{"formula": "GaSbP6", "sg": "R3m", "case": "-1% biaxial strain in the (0001) plane", "xc": "GGA-PBEsol", "electronic density of states near the Fermi level (within about 0.2 eV) [states/eV per atom]": 0.210, "E(ε) − E(0) [meV atom⁻¹]": 1.719, "mean biaxial stress (tension positive) [GPa]": -1.401}
{"formula": "InGaO3", "sg": "C2/m", "experiment": "band gap = 3.3 eV (β-Ga2O3 type, approximate)", "xc": "GGA-PBEsol", "calculated minimum direct energy gap [eV]": 1.467}
{"formula": "ordered PdTe0.5Se1.5", "sg": "Pc", "case": "-4.5% isotropic strain within the (001) plane", "xc": "rev-vdW-DF2", "electronic density of states near the Fermi level (within about 0.4 eV) [states/eV per atom]": 0.391}
{"formula": "AgIrRu2", "sg": "Pmm2", "case": "-0.5% isotropic strain within the (001) plane", "xc": "PET-OMAD-S (machine-learned potential)", "volume per atom [Å³ per atom]": 14.2}
{"formula": "WSe3", "sg": "P4/nmm", "xc": "r²SCAN", "remark": "doubtful", "electronic density of states near the Fermi level (within about 0.2 eV) [states/eV per atom]": 0.287}
{"formula": "Ni3PtCo3W", "sg": "P-4m2", "case": "uniaxially strained by -1% along [110]", "xc": "r²SCAN", "a-axis length [Å]": 3.631, "unit-cell edge length c [Å]": 7.164, "density [g/cm³]": 12.87, "average nearest-neighbour interatomic distance [Å]": 2.531, "shortest center-to-vertex distance in the W coordination polyhedron [Å]": 2.523, "longest W bond length in the first coordination shell [Å]": 2.579}
{"formula": "Zn3Cd2Mg2Se7", "sg": "R3m", "xc": "SevenNet-0+D3(BJ) (machine-learned potential)", "minimum optical phonon frequency ω_min at the Γ point (imaginary modes negative) [1/cm]": 20.67}
{"formula": "Sc2BiFeO6", "sg": "Cm", "xc": "PET-OMat-S (machine-learned potential)", "remark": "without LO-TO splitting", "highest-frequency Γ mode without LO–TO splitting [1/cm]": 698}
{"formula": "PbSi5", "sg": "P3m1", "xc": "MACE-MPA-0 (machine-learned potential)", "Hill shear modulus [GPa]": 29.41, "E_VRH [GPa]": 77.32, "C11 [GPa]": 109.5, "C12 [GPa]": 44.24, "C13 [GPa]": 48.19, "C33 [GPa]": 127.9}
{"formula": "Ru2HfY", "sg": "P4/mmm", "case": "-1.2% isotropic strain within the (001) plane", "xc": "MACE-MPA-0 (machine-learned potential)", "volume per atom [Å³ per atom]": 18.2}
{"formula": "ordered Hf0.5Zr0.5O2", "sg": "Pmmn", "xc": "GGA-PBEsol", "ΘD (elastic) [K]": 435.6}
{"formula": "MgGeO2", "sg": "P4mm", "case": "at 6 GPa", "xc": "rev-vdW-DF2", "orientationally averaged effective hole mass (harmonic average) [mₑ]": 0.834}
{"formula": "ordered GeSe0.75Te0.25", "sg": "Pm", "xc": "rev-vdW-DF2", "remark": "without LO-TO splitting", "highest-frequency Γ mode without LO–TO splitting [1/cm]": 208}
{"formula": "MoWTaP3", "sg": "P3m1", "case": "uniaxially strained by +3% along [0001]", "xc": "GGA-PBEsol", "remark": "doubtful: the k-mesh, or the interpolation on it, may be too coarse", "electronic density of states near the Fermi level (within about 0.2 eV) [states/eV per atom]": 0.426}
{"formula": "ordered Sc0.5In0.5N", "sg": "R-3m", "xc": "GGA-PBEsol", "static k value": 42.6}
{"formula": "ScAgNa2F6", "sg": "Fm-3m", "xc": "PET-MAD-S 1.6 (machine-learned potential)", "minimum optical phonon frequency ω_min at the Γ point (imaginary modes negative) [1/cm]": -140.0}
{"formula": "Nb3Ti2C2N3", "sg": "R3m", "case": "under an applied pressure of 6 GPa", "xc": "GGA-PBEsol", "calculated band-gap energy [eV]": 0.00}
{"formula": "LiYTe2", "sg": "R3m", "xc": "PET-OMat-S (machine-learned potential)", "C44 [GPa]": 2.43, "Poisson's ratio (Hill)": 0.398, "longitudinal wave velocity of the polycrystalline aggregate [km/s]": 2.515, "polycrystalline transverse sound velocity [km/s]": 1.034, "ΘD (elastic) [K]": 104.0}
{"formula": "VWC2", "sg": "Pmm2", "case": "-0.75% isotropic strain within the (100) plane", "xc": "vdW-DF-C09", "volume per atom [Å³ per atom]": 9.7}
{"formula": "zinc-blende InSb", "sg": "F-43m", "experiment": "bulk modulus = 45.6 GPa (zincblende, ultrasonic)", "xc": "GGA-PBEsol", "bulk modulus B0 [GPa]": 44}
{"formula": "fcc elemental silver", "case": "uniaxially strained by -2% along [001]", "experiment": "unstrained Ag (Fm-3m): volume = 17.06 Å³/atom (diffraction)", "xc": "EAM (force field)", "volume per atom [Å³ per atom]": 17.1}
{"formula": "SnNaIBr2", "sg": "P4/mmm", "xc": "LDA", "remark": "doubtful: it includes the strain energy of another functional's geometry", "formation energy per atom [eV atom⁻¹]": -1.04}
{"formula": "TlKI2", "sg": "P-3m1", "xc": "GW (G₀W₀@PBE)", "calculated minimum direct energy gap [eV]": 4.559}
{"formula": "V2CO", "sg": "R-3m", "case": "+1% isotropic strain within the (0001) plane", "xc": "GGA-PBEsol", "density of states at the Fermi level [states/eV per atom]": 0.536, "mean magnitude of the group velocity on the Fermi surface [10⁵ m/s]": 4.034, "E(ε) − E(0) [meV atom⁻¹]": 2.695, "mean biaxial stress (tension positive) [GPa]": 4.954}